Calculated properties

Q: What does PBE give for HfZrTiN3 (space group P3m1) (-0.75% biaxial strain in the (0001) plane)?
A: The a is 3.145 Å, the unit-cell parameter c is 7.760 Å, the mass per unit volume is 8.986 g/cm³, the avg. NN distance r_NN is 2.205 Å, the shortest Zr–X distance (X in the first shell) is 2.265 Å and the largest Zr–ligand distance in the first coordination shell is 2.301 Å.

Task: estimate the PBE result for post-perovskite calcium iridate (+1% biaxial strain in (001), no Poisson relaxation).
Answer: avg. NN distance r_NN 2.095 Å, shortest Ca–X distance (X in the first shell) 2.338 Å and largest Ca–ligand distance in the first coordination shell 2.541 Å

Task: estimate the PBE+U result for Sr2CdCr2O7 (space group C2/c).
Answer: a 8.659 Å, b-axis length 10.90 Å, unit-cell parameter c 9.013 Å and angle β between the conventional lattice vectors a and c 112.7 °

Task: estimate the r2SCAN+rVV10 result for Ni3Ga2Sn2 (space group Cm) (-1% uniaxial strain along [100]).
Answer: calculated VBM–CBM gap 0.00 eV

Q: What does PBEsol give for Ag1 Pt2 Zn1 (space group Pmmm) (-1% equibiaxial strain in (100))?
A: The D(E) averaged from about 0.2 eV below to about 0.2 eV above E_F is 0.336 states/eV per atom, the Fermi-surface average of v_F is 8.089 10⁵ m/s, the energy relative to the unstrained structure is 2.632 meV/atom and the ⟨σ_∥⟩ (tension positive) is -2.886 GPa.

Q: What does PBEsol give for Hf2 N4 Ti1 Zr1 (space group P2/m) (-2% equibiaxial strain in (100))?
A: The a is 5.516 Å, the b-axis length is 3.088 Å, the unit-cell parameter c is 5.342 Å, the mass per unit volume is 10.65 g/cm³, the avg. NN distance r_NN is 2.196 Å and the shortest Zr–X distance (X in the first shell) is 2.228 Å.

Q: What does PBEsol give for Al2 Ga1 N4 Y1 (space group P2/m)?
A: The harmonic mean of the directional hole effective masses is 0.511 m0.

Task: estimate the WC result for Ga3 S1 Te2 (space group P-3m1) (P-3m1 atomic arrangement with 17% mixed pairs).
Answer: D(E) averaged from about 0.4 eV below to about 0.4 eV above E_F 0.377 states/eV per atom

Task: estimate the HSE06 result for Al4 P3 Sb1 (space group Amm2) (lattice fixed to that of Al4P3As).
Answer: calculated VBM–CBM gap 0.82 eV

Q: What does LDA (VWN) give for C1 Hf4 N4 Zr1 (space group R3m)?
A: The D(E) averaged from about 0.2 eV below to about 0.2 eV above E_F is 0.314 states/eV per atom.

Q: What does PBEsol give for Co1 Fe2 Ni1 (space group Pmmm) (+3% equibiaxial strain in (100))?
A: The mean atomic volume is 11.2 Å^3/atom.

Q: What does MACE-MPA-0 (machine-learned potential) give for Hf1 Nb2 O8 Zr1 (space group Pm)?
A: The mean atomic volume is 11.4 Å^3/atom.

Q: What does SevenNet-0+D3(BJ) (machine-learned potential) give for Hf1 Pt1 S4 (space group P2/m) (-1.2% equibiaxial strain in (100))?
A: The energy relative to the unstrained structure is 2.082 meV/atom and the ⟨σ_∥⟩ (tension positive) is -1.489 GPa.

Task: estimate the PBEsol result for Ta3NbO10 (space group Pm) (+4.5% biaxial strain in the (100) plane).
Answer: a 3.725 Å, b-axis length 4.035 Å, unit-cell parameter c 13.60 Å, mass per unit volume 6.462 g/cm³, avg. NN distance r_NN 1.962 Å and shortest Nb–X distance (X in the first shell) 1.915 Å

Q: What does r²SCAN give for Co1 Ti1 (space group Pm-3m) (+1.5% biaxial strain in (001), no Poisson relaxation) (remark: without LO-TO splitting)?
A: The highest Γ-point phonon frequency is 233 1/cm.

Task: estimate the SevenNet-0 (machine-learned potential) result for CsCl-type LiAg (space group Pm-3m).
Answer: VRH shear modulus G 5.33 GPa, Hill-averaged Young's modulus 15.31 GPa, stiffness matrix element C11 41.93 GPa, stiffness matrix element C12 39.52 GPa, stiffness matrix element C44 12.56 GPa and Voigt-Reuss-Hill Poisson ratio ν_VRH 0.437

Q: What does PBEsol give for Mo6C5 (space group C2/m)?
A: The shortest C–X distance (X in the first shell) is 1.997 Å and the largest C–ligand distance in the first coordination shell is 2.199 Å.

Q: What does LDA (VWN) give for BiP (bismuth monophosphide) (space group F-43m) (remark: doubtful: it includes the strain energy of another functional's geometry)?
A: The total-energy difference E − E_R3m is 376.7 meV/atom.

Q: What does MACE-MPA-0 (machine-learned potential) give for MgO (magnesium monoxide) (space group F-43m)?
A: The E_form is -2.74 eV per atom.
As measured, MgO (periclase, Fm-3m) has a formation enthalpy of -601.5 kJ/mol, or -3.117 eV/atom (298 K, assessed for consistency with phase equilibria).

Task: estimate the HSEsol result for a sheet of PtSe2 (platinum(IV) selenide).
Answer: calculated lowest direct band-gap energy E_dir 2.197 eV

Q: What does r²SCAN give for Ge1 Ru4 Si3 (space group R3)?
A: The mean atomic volume is 13.3 Å^3/atom.

Q: What does r²SCAN give for Nb1 O8 Ti2 W1 (space group Cm)?
A: The mean atomic volume is 12.4 Å^3/atom.

Task: estimate the PBE result for Ba2ZrTiO6 (space group P4/mmm) (+3% biaxial strain in the (100) plane).
Answer: m_e* 0.64 m0

Q: What does PBE give for 3R-silver nickel oxide (uniaxial strain ∥ [11-20]: -2.4%, transverse dimensions constant)?
A: The D(E) averaged from about 0.2 eV below to about 0.2 eV above E_F is 0.521 states/eV per atom, the Fermi-surface average of v_F is 2.324 10⁵ m/s, the spin polarisation near the Fermi level is 73.50 %, the maximum atom-resolved spin moment is 0.710 Bohr magnetons, the energy relative to the unstrained structure is 4.075 meV/atom and the applied uniaxial stress (σ > 0 for tension) is -4.745 GPa.
As measured, unstrained AgNiO2 (2H hexagonal, charge-ordered sqrt3 x sqrt3 cell, P6322) has an ordered moment of 1.522 μB (for Ni, 4 K, neutron powder diffraction).

Task: estimate the GFN1-xTB (tight binding) result for Al2 Ga1 In2 P5 (space group Cm).
Answer: Debye temperature Θ_D from the average sound velocity 351.9 K

Q: What does PET-OMat-S+D3(BJ) (machine-learned potential) give for Hg7S5Se2 (space group R3m)?
A: The stiffness matrix element C44 is 13.20 GPa.

Task: estimate the LDA result for TiSi (space group Cmmm) (+1.12% shear strain between [010] and [001]).
Answer: lowest optical-branch frequency at the BZ center (negative for an imaginary mode) 132.4 1/cm

Task: estimate the PBE+U result for Co2 Cs1 O4 Rb3 (space group P-1).
Answer: maximum atom-resolved spin moment 2.500 Bohr magnetons

Q: What does PBEsol give for Fe2 Ni3 Pt3 (space group P4mm)?
A: The E_form is -0.12 eV per atom.

Q: What does optB88-vdW give for ZrCl4 (zirconium chloride) (space group P2/c)?
A: The E_form is -2.12 eV per atom.
In experiments on it, the formation enthalpy is -980.5 kJ/mol (single crystal, 298 K).

Q: What does SevenNet-0 (machine-learned potential) give for quartz-type BAsO4 (space group P3121)?
A: The E_form is -1.67 eV per atom.

Task: estimate the PET-OMAD-S (machine-learned potential) result for Al3 As2 P1 (space group Imm2).
Answer: incompressibility 72 GPa